Simulation summary

gold (Au) [Fm-3m, #225] / PBEsol / electronic DOS in a window of about ±0.2 eV centered on the Fermi energy 0.285 states/eV per atom / mean carrier speed at the Fermi energy 13.35 10⁵ m/s / Hill-averaged shear modulus G_H 23.39 GPa / VRH Young's modulus 67.18 GPa / single-crystal elastic constant C11 192.0 GPa / single-crystal elastic constant C12 165.9 GPa [lab value: shear modulus = 28 GPa (hard), Young's modulus = 78 GPa (fcc), C11 = 192.5 GPa (single crystal, 300 K), C12 = 163.8 GPa (single crystal)]
VWSi4 [Cmmm], +1% uniaxial strain along [100] / rSCAN / electronic DOS in a window of about ±0.2 eV centered on the Fermi energy 0.312 states/eV per atom
SrCaRu2O6 [I-42m, #121], +2% uniaxial strain along [100] / SCAN / electronic DOS in a window of about ±0.2 eV centered on the Fermi energy 0.763 states/eV per atom
Co3NiCu4 [C2] / PBEsol / electronic DOS in a window of about ±0.2 eV centered on the Fermi energy 1.043 states/eV per atom / spin polarization around the Fermi energy -68.24 % / maximum site-projected spin moment 1.574 Bohr magnetons